First-principles data

Crystal	Space group	System	Functional	Remark	Volume [Å³/atom]	observed
Mg2HgZnO4	P4/mmm	+0.5% biaxial strain in the (100) plane	MACE-MPA-0 (machine-learned potential)	-	11.6	-
hexagonal TaNb$_{2}$CN$_{2}$	No. 187	-	PBE	-	11.1	-
rhombohedral ScAlO$_{3}$ (scandium aluminate)	No. 161	-	SevenNet-0+D3(BJ) (machine-learned potential)	-	9.8	ScAlO3 (Pnma): volume 9.30 Å³/atom (293 K, diffraction)
orthorhombic Ta$_{2}$O$_{5}$ (tantalum pentoxide)	No. 25	-	r²SCAN	-	12.5	Ta2O5 (Pmmm): volume 12.73 Å³/atom (diffraction)
1T-hafnium disulfide	-	-	PBE+D3(BJ)	-	21.5	-
K3MoF6	Fm-3m	at 10 GPa	MACE-MPA-0 (machine-learned potential)	-	16.2	-
hexagonal Ta$_{2}$NbWC$_{4}$	No. 187	biaxially strained by -1% in the (0001) plane	MACE-MPA-0 (machine-learned potential)	-	11.1	-
cubic NiSi$_{2}$ (nickel disilicide)	No. 225	-	PBE	-	13.5	volume 13.17 Å³/atom (diffraction)
trigonal Ge$_{2}$Si	No. 156	-	MACE-MPA-0 (machine-learned potential)	-	22.5	-
hexagonal MoN (molybdenum mononitride)	No. 194	uniaxial [0001] strain of +2.4%	SevenNet-0 (machine-learned potential)	-	10.3	unstrained MoN (P63mc): volume 10.01 Å³/atom (diffraction)
tetragonal BaScCo$_{2}$O$_{5}$	No. 129	-	PBE+U	-	12.2	-
tetragonal Sc$_{3}$Y$_{2}$N$_{5}$	No. 139	-	MACE-MPA-0 (machine-learned potential)	-	13.0	-
rock-salt RbBr	Fm-3m	at 2 GPa	PET-MAD-S 1.6 (machine-learned potential)	-	37.1	RbBr (Fm-3m) at ambient pressure: volume 40.65 Å³/atom (diffraction)
zincblende aluminum nitride	-	at a pressure of 3 GPa	PBEsol	-	10.4	AlN (P63mc) at ambient pressure: volume 10.43 Å³/atom (diffraction)
orthorhombic PtCo$_{3}$Si$_{4}$	No. 38	-	PBEsol	-	11.8	-
WSeTe	P-6m2	-1% biaxial strain in the (0001) plane	rev-vdW-DF2	-	22.6	-
rhombohedral BeGeBi$_{2}$	No. 160	-	PBEsol	-	27.9	-
tetragonal Fe$_{3}$Co$_{2}$Ni$_{7}$	No. 115	-	EAM (force field)	-	11.1	-
hexagonal PdNiP	No. 189	-	PBEsol	-	12.2	-
face-centered cubic nickel	-	-	LDA	-	10.1	volume 10.94 Å³/atom (diffraction)
cubic Mo$_{2}$Co	No. 225	-	WC	not the ground state	15.3	-
CaF2-type cobalt disilicide	-	-	GFN1-xTB (tight binding)	-	13.7	volume 12.87 Å³/atom (diffraction)
hexagonal Li$_{6}$CS	No. 187	biaxially strained by -1.5% in the (0001) plane	PBEsol	doubtful	11.9	-
AlGaAsP	Pmm2	-1.2% biaxial strain in the (010) plane	r²SCAN+rVV10	-	21.0	-
rhombohedral Ta$_{3}$W$_{4}$	No. 146	-	PBE	-	16.9	-
trigonal TiMoN$_{2}$	No. 164	biaxially strained by +0.5% in the (0001) plane	PBE	-	10.0	-
orthorhombic In$_{2}$Ga$_{2}$SeTe$_{3}$	No. 42	at a pressure of 6 GPa	MACE-MPA-0 (machine-learned potential)	-	25.7	-
orthorhombic ordered Ga$_{0.5}$Al$_{0.5}$N	No. 31	-	PBE+D3(BJ)	-	11.0	-
monoclinic Ba$_{2}$Ge$_{2}$Se$_{3}$Te$_{3}$	No. 8	-	PET-OMat-S (machine-learned potential)	-	35.2	-
tetragonal MnFe	No. 123	uniaxial [001] strain of +0.8%	MACE-MPA-0 (machine-learned potential)	-	10.8	-
orthorhombic Hf$_{2}$TiSiO$_{8}$	No. 35	biaxially strained by -1% in the (100) plane	PET-OMat-S (machine-learned potential)	-	10.8	-
rhombohedral Sb$_{2}$S$_{3}$ (antimony trisulfide)	No. 166	biaxially strained by -0.75% in the (0001) plane	LDA	-	22.8	unstrained Sb2S3 (Pnma): volume 24.38 Å³/atom (293 K, diffraction)